Calculated properties

compound; symmetry; method; calculated band gap [eV]; observed
CsBeF3; Pnma; HSE06; 8.70; -
Rb2PtI6; Fm-3m; HSE06; 0.97; band gap = 1.33 eV (powder)
In2Sr; P63/mmc; r2SCAN; 0.00; -
BaNiSn3; I4mm; r2SCAN; 0.00; -
V3RbO6; P-1; r2SCAN+U; 0.50; -
layered VLiO2; -; r2SCAN+rVV10; 0.48; -
PdBeF6; P-1; HSE06; 3.47; -
ZnCuLaAs2; P3m1; PBE; 0.16; -